* zincblende AlSb: r²SCAN's bands fitted to HSE06's (with spin-orbit coupling) energy gap E$_{g}$ of the band structure used, at the HSE06+SOC level 1.56 eV
* Mg2Sn2AsP3 [C2]: HSE06+D3 net spin moment 0.00 μB per atom
* NaMnF$_{4}$ [P2$_{1}$/c, no. 14]: HSE06 with independent particles, at long wavelengths Δn(ω→0) (IPA on HSE06 bands) 0.055, static refractive index (HSE06, independent-particle approximation) 1.47
* Na$_{2}$MgSn$_{2}$S$_{6}$ [C2/m, no. 12]: HSE06 hybrid DFT highest Γ-point phonon frequency without LO–TO splitting (HSE06) 337 cm⁻¹, absolute Raman efficiency of the dominant line above 50 cm⁻¹ at the HSE06 level 675.3 10⁻⁹ per cm and steradian, HSE06 Raman efficiency summed over all non-longitudinal modes above 50 cm⁻¹ 1286.2 10⁻⁹ per cm and steradian, integrated intensity of the strongest Raman mode normalized to the total spectral area, calculated with HSE06 53 %, ω of the strongest Raman mode in HSE06 316 cm⁻¹
* NaHf2ZrN4 [R3m]: r2SCAN meta-GGA D$_{calc}$ 8.79 g cm⁻³, energy relative to the most stable decomposition products 56 meV atom⁻¹, energy of cohesion 6.51 eV atom⁻¹, D(E$_{F}$) 0.16 per eV per atom
* Sr$_{2}$P$_{2}$Se$_{6}$ [P2$_{1}$/c, no. 14]: r²SCAN+rVV10 r2SCAN Boltzmann-transport lattice thermal conductivity κ$_{l}$ along the best-conducting direction at 300 K 1.58 W m-1 K-1
* MgPtGa4 [Cmcm]: Ziman's formula (on r²SCAN's electron-phonon coupling, with PBEsol's spin-orbit correction) relative increase in electron-phonon resistivity with temperature at 300 K in r²SCAN (spin-orbit correction included, if any) 0.345 % per K
* Mg$_{2}$In$_{2}$Se$_{5}$ [P-3m1, no. 164], compare: mixture: RPBE against the same mixture relaxed again E$_{RPBE}$(compound) − E$_{RPBE}$(competing-phase mixture) 22 meV atom⁻¹
* Sr$_{2}$LaFe$_{2}$O$_{7}$ [Cmme, no. 67]: r2SCAN meta-GGA net spin moment 0.00 μB per atom
* A15 V3Pt [Pm-3n]: r2SCAN meta-GGA volume 13.8 Å³ per atom; vs lab value: volume = 13.95 Å³/atom (diffraction)
* dysprosium cobalt boride DyCo4B [P6/mmm]: r²SCAN+DMFT at 600 K with a fixed double counting sensitivity of the electrical resistivity to a factor-of-ten decrease in the assumed scattering rate 38 %, κ$_{el}$ (DMFT, PM phase, T = 600 K) 17.8 W m-1 K-1
* Rh$_{2}$In$_{5}$(11-1) surface [C2/m, no. 12]: r²SCAN+rVV10 vacuum work function 4.08 eV
* Ag2S3 [C2/c]: HSE06 hybrid DFT electronic dielectric constant 4.75, lowest optical phonon frequency ω$_{opt}$(Γ) 15 cm⁻¹, highest Γ-point phonon frequency including LO–TO splitting 493 cm⁻¹
* Bi$_{2}$CuFeO$_{6}$ [P2$_{1}$/c, no. 14]: r²SCANh largest local moment 3.82 μ_B, magnetisation μ$_{0M}$ 0.30 T
* BaGa$_{2}$SiS$_{6}$ [P1, no. 1], temperature: 300, grain: 20: Boltzmann equation in PBEsol average lattice thermal conductivity at 300 K from the Boltzmann transport equation (PBEsol) 1.00 W m-1 K-1, PBEsol Boltzmann-transport lattice thermal conductivity κ$_{l}$ along the lowest-κ direction at 300 K 0.91 W m-1 K-1, lattice thermal conductivity anisotropy κ$_{max}$/κ$_{min}$ at 300 K (PBEsol, BTE) 1.22, average fractional linewidth Γ/ω at T = 300 K from the phonon BTE with PBEsol force constants 2.59 %, relative contribution of phonon coherences to the lattice thermal conductivity at 300 K (BTE, PBEsol) 11.58 %, mean phonon thermal conductivity κ$_{ph}$ at 300 K and 20 nm grain size from the Boltzmann transport equation with PBEsol force constants 0.592 W m-1 K-1
* Ga2GeO5 [Pnnm]: r2SCAN meta-GGA shear modulus of elasticity 63 GPa, modulus of elasticity 163 GPa
* rhombohedral Sb$_{2}$Te$_{3}$ [R-3m, no. 166]: HSE06 hybrid DFT computed band gap 0.64 eV; vs lab value: band gap = 0.3 eV (300 K)
* orthorhombic LaScO$_{3}$ [Pnma, no. 62]: r2SCAN meta-GGA BTE-calculated LTC along the a axis at 300 K using r2SCAN 4.71 W m-1 K-1, κ$_{lat}$,b (300 K, BTE, r2SCAN) 5.23 W m-1 K-1, r2SCAN BTE lattice thermal conductivity along c at 300 K 5.50 W m-1 K-1, phonon MFP at 50% of cumulative κ$_{L}$ at 300 K from the Boltzmann transport equation with r2SCAN 71.0 nm, average LTC at 300 K excluding isotope scattering, from r2SCAN Boltzmann transport calculations 5.15 W m-1 K-1, relative weight of four-phonon processes in the scattering of heat-conducting phonons at 300 K (r2SCAN Boltzmann transport) 7.0 %
* La$_{9}$Co$_{2}$Sn$_{3}$ [P-3m1, no. 164]: r2SCAN meta-GGA D$_{calc}$ 6.70 g cm⁻³, energy relative to the most stable decomposition products 28 meV atom⁻¹, energy of cohesion 4.39 eV atom⁻¹, D(E$_{F}$) 0.74 per eV per atom
* BaBe$_{3}$O$_{4}$ [P-62c, no. 190]: r2SCAN meta-GGA volume 10.8 Å³ per atom
* Cr2UO6 [P-31m]: Boltzmann equation in the hybrid HSE06 ratio of coherences' conductivity κ$_{C}$ to total lattice thermal conductivity at 300 K (Boltzmann equation, HSE06) 1.00 %, average frequency-normalised phonon broadening at 300 K at the HSE06 level 0.8 %
* YScO2(O2) [Cm]: r2SCAN meta-GGA formation energy per atom -3.16 eV atom⁻¹
* RhSnS [P21/c], temperature: 600, bands: hse06, doping: 19: Boltzmann transport at a constant relaxation time (r²SCAN's bands fitted to HSE06's, with spin-orbit coupling) thermopower at 600 K for 10¹⁹ cm⁻³ hole doping within the constant scattering time approximation 392 μV/K, conductivity mass of holes (p = 10¹⁹ cm⁻³, T = 600 K) 0.47 m0, Fermi surface complexity factor at a hole concentration of 10¹⁹ cm⁻³ and 600 K 3.6, maximum p-type power factor at 600 K (τ = 10 fs) 29.9 μW/(cm K²), best-axis power factor S²σ at optimal hole doping at 600 K for a relaxation time of 10 fs 33.7 μW/(cm K²), ratio of the maximum p-type power factor along the best axis to the worst-axis power factor at the same carrier concentration and 600 K 1.2
* Pr-Pd-Ag compound PrPd4Ag [P4/mmm]: r2SCAN meta-GGA shear modulus of elasticity 44 GPa, modulus of elasticity 119 GPa
* NaLi$_{6}$Cu$_{6}$ [Immm, no. 71]: r²SCAN, from the optical spectrum plasma frequency ω$_{p}$ of the free electrons 5.78 eV
* Rh3Si5 [P21/c]: r2SCAN meta-GGA phonon MFP at 50% of cumulative κ$_{L}$ at 300 K from the Boltzmann transport equation with r2SCAN 100.5 nm, relative weight of four-phonon processes in the scattering of heat-conducting phonons at 300 K (r2SCAN Boltzmann transport) 2.1 %
* alpha-WB [I4$_{1}$/amd, no. 141]: r2SCAN meta-GGA phonon-limited resistivity at 300 K along the most conductive direction (r2SCAN) 13.50 μΩ-cm, resistivity anisotropy ρ$_{max}$/ρ$_{min}$ (r2SCAN) 1.38, phonon-limited resistivity at 77 K from the Ziman formula (r2SCAN) 1.88 μΩ-cm, temperature coefficient of the phonon-limited resistivity at 300 K in r2SCAN 0.404 % per K, electron transport lifetime τ$_{tr}$ at 300 K (Drude model, r2SCAN) 9.4 fs, r2SCAN plasma frequency 5.90 eV
* Ca$_{5}$YO$_{6}$ [C2/m, no. 12]: r2SCAN meta-GGA D$_{calc}$ 3.88 g cm⁻³, energy relative to the most stable decomposition products 46 meV atom⁻¹, energy of cohesion 5.81 eV atom⁻¹, D(E$_{F}$) 0.16 per eV per atom
* PbBiO$_{2}$I [I4mm, no. 107]: HSE06 hybrid DFT computed E$_{g}$^dir 3.09 eV
* Gd$_{3}$Y$_{13}$O$_{24}$ [P1, no. 1]: r²SCAN, with HSE06's ε∞ highest Γ-point phonon frequency including LO–TO splitting 623 cm⁻¹
* ErHPo [P-6m2, no. 187]: r2SCAN meta-GGA formation energy per atom -1.07 eV atom⁻¹
* TaMn$_{3}$Ni$_{12}$ [P4/mmm, no. 123]: r2SCAN meta-GGA bulk modulus 196 GPa